Simulation summary

orthorhombic Pd3Au2Al intermetallic (Cmmm) by r²SCAN → lattice constant a 4.169 Å, lattice constant b 12.48 Å, lattice constant c 7.174 Å, density 13.17 g/cm³, mean distance to the nearest neighbour 2.669 Å, shortest distance from Pd to its first shell of neighbours 2.614 Å
monoclinic Pb4Se3Te3Zn2 (C2/m) by r²SCAN → lattice constant a 18.79 Å, lattice constant b 4.296 Å, lattice constant c 9.083 Å, density 7.309 g/cm³, mean distance to the nearest neighbour 2.874 Å, β of the conventional cell 101.9 °
Fe4Ni5 (I4/m), at 10 GPa by PBEsol → lattice constant a 8.511 Å, lattice constant c 2.581 Å, density 9.183 g/cm³, mean distance to the nearest neighbour 2.388 Å, shortest distance from Ni to its first shell of neighbours 2.382 Å, longest distance from Ni to its first shell of neighbours 2.832 Å
hexagonal BMn6Si2 (P-62m), FM state by r²SCAN → lattice constant a 6.378 Å, lattice constant c 3.063 Å, density 6.105 g/cm³, mean distance to the nearest neighbour 2.342 Å
monoclinic Mg4NiO5 (magnesium nickel oxide) (C2/m), parallel magnetic moments by PBEsol → lattice constant a 9.818 Å, lattice constant b 2.973 Å, lattice constant c 7.249 Å, density 4.250 g/cm³, mean distance to the nearest neighbour 2.081 Å
orthorhombic AgCNS (Pnnm) by r²SCAN → lattice constant a 6.942 Å, lattice constant b 11.25 Å, lattice constant c 4.107 Å, density 3.438 g/cm³, mean distance to the nearest neighbour 1.541 Å, shortest distance from C to its first shell of neighbours 1.172 Å [expt.: a = 7.043, b = 11.219, c = 4.083 Å (diffraction, on the paper's own axes); AgCNS (C2/c): density = 3.746 g/cm³]
chalcopyrite MgP2Si, -4.5% strain applied along the [110] axis by HSE06 → lattice constant a 5.587 Å, lattice constant c 10.48 Å, density 2.325 g/cm³, mean distance to the nearest neighbour 2.302 Å, shortest distance from Si to its first shell of neighbours 2.235 Å, longest distance from Si to its first shell of neighbours 2.249 Å [expt.: unstrained MgP2Si (chalcopyrite, I-42d): a = 5.718 Å (298 K), density = 2.296 g/cm³ (X-ray)]
trigonal At2Ca (P-3m1), +3% isotropic strain within the (0001) plane by HSE06+D3 → lattice constant a 4.727 Å, lattice constant c 7.199 Å, density 5.484 g/cm³, mean distance to the nearest neighbour 3.263 Å, shortest distance from At to its first shell of neighbours 3.263 Å, longest distance from At to its first shell of neighbours 3.263 Å
orthorhombic BeHg2Te3 (beryllium mercury telluride) (Cmc21) by r²SCAN → lattice constant a 13.21 Å, lattice constant b 7.645 Å, lattice constant c 7.242 Å, density 7.203 g/cm³, mean distance to the nearest neighbour 2.578 Å
hexagonal ZrTe2 (zirconium telluride) (P63mc) by r²SCAN+D3(BJ) → lattice constant a 3.986 Å, lattice constant c 13.73 Å, density 6.088 g/cm³, mean distance to the nearest neighbour 2.903 Å, shortest distance from Zr to its first shell of neighbours 2.900 Å, longest distance from Zr to its first shell of neighbours 2.908 Å [expt.: ZrTe2 (P-3m1): density = 6.38 g/cm³]
monoclinic Ta2NbW8 intermetallic (C2/m), under an applied pressure of 1.5 GPa by r²SCAN → lattice constant a 16.31 Å, lattice constant b 3.190 Å, lattice constant c 7.162 Å, density 17.80 g/cm³, mean distance to the nearest neighbour 2.752 Å, shortest distance from W to its first shell of neighbours 2.745 Å
rhombohedral LaNiO3 by r²SCAN → lattice constant a 5.425 Å, lattice constant c 13.08 Å, density 7.337 g/cm³, mean distance to the nearest neighbour 2.034 Å, shortest distance from O to its first shell of neighbours 1.923 Å, longest distance from O to its first shell of neighbours 1.923 Å [expt.: a = 5.462 Å (rhombohedral perovskite, 300 K, hexagonal setting, high-resolution synchrotron powder XRD), density = 7.219 g/cm³ (rhombohedral)]
trigonal Hf2S5SnTe (P3m1), +3% isotropic strain within the (0001) plane by r²SCAN+D3(BJ) → lattice constant a 3.794 Å, lattice constant c 17.89 Å, density 5.688 g/cm³, mean distance to the nearest neighbour 2.610 Å, shortest distance from S to its first shell of neighbours 2.532 Å, longest distance from S to its first shell of neighbours 2.609 Å
stillwellite-type BBaO5P by r²SCAN → lattice constant a 7.125 Å, lattice constant c 6.999 Å, density 4.196 g/cm³, mean distance to the nearest neighbour 1.636 Å [expt.: a = 7.133, c = 7.037 Å (trigonal)]
hexagonal ScTe (scandium telluride) (P63/mmc) by r²SCAN → lattice constant a 4.131 Å, lattice constant c 13.75 Å, density 5.640 g/cm³, mean distance to the nearest neighbour 2.919 Å, shortest distance from Sc to its first shell of neighbours 2.898 Å, longest distance from Sc to its first shell of neighbours 2.983 Å [expt.: a = 4.097, c = 13.602 Å (293 K, diffraction); ScTe (hexagonal, P63/mmc): density = 5.65 g/cm³ (298 K)]
tetragonal Zr3Sb4 (zirconium antimonide) (I4/mmm) by r²SCAN → lattice constant a 3.855 Å, lattice constant c 22.42 Å, density 7.580 g/cm³, mean distance to the nearest neighbour 2.967 Å
cubic Mn4CoCu7Al4 intermetallic (P-43m) by PBEsol → lattice constant a 5.816 Å, density 7.017 g/cm³, mean distance to the nearest neighbour 2.501 Å
hexagonal KNbSe2 (potassium niobium selenide) (P63/mmc) by r²SCAN → lattice constant a 3.613 Å, lattice constant c 16.23 Å, density 5.246 g/cm³, mean distance to the nearest neighbour 2.784 Å [expt.: a = 3.48, c = 17.04 Å (diffraction)]
rhombohedral IrCo3Pt intermetallic (R3m) by PBEsol → lattice constant a 2.626 Å, lattice constant c 31.14 Å, density 15.11 g/cm³, mean distance to the nearest neighbour 2.513 Å
cubic Cr2Ru intermetallic (Fd-3m), under an applied pressure of 4.5 GPa by r²SCAN → lattice constant a 6.574 Å, density 9.588 g/cm³, mean distance to the nearest neighbour 2.458 Å, shortest distance from Ru to its first shell of neighbours 2.725 Å, longest distance from Ru to its first shell of neighbours 2.847 Å, change in volume -1.472 %
tetragonal MnS (manganese sulfide) (P42/mnm), under an applied pressure of 5 GPa by PBEsol → lattice constant a 6.487 Å, lattice constant c 3.419 Å, density 4.016 g/cm³, mean distance to the nearest neighbour 2.243 Å, shortest distance from Mn to its first shell of neighbours 2.243 Å, longest distance from Mn to its first shell of neighbours 2.243 Å [expt.: MnS (alabandite, Fm-3m) at ambient pressure: density = 4.054 g/cm³]
RuCo2Ni2Si10 (R3m) by r²SCAN → lattice constant a 3.777 Å, lattice constant c 47.65 Å, density 5.222 g/cm³, mean distance to the nearest neighbour 2.302 Å
monoclinic OsRu3Se4Te4 (C2/m) by r²SCAN → lattice constant a 10.32 Å, lattice constant b 7.861 Å, lattice constant c 7.876 Å, density 8.683 g/cm³, mean distance to the nearest neighbour 2.540 Å, β of the conventional cell 127.8 °
tetragonal Sc4Pt3Zn intermetallic (P4/mmm), +1.6% isotropic strain within the (001) plane by r²SCAN → lattice constant a 3.388 Å, lattice constant c 12.66 Å, density 9.488 g/cm³, mean distance to the nearest neighbour 2.862 Å, shortest distance from Sc to its first shell of neighbours 2.853 Å, longest distance from Sc to its first shell of neighbours 3.388 Å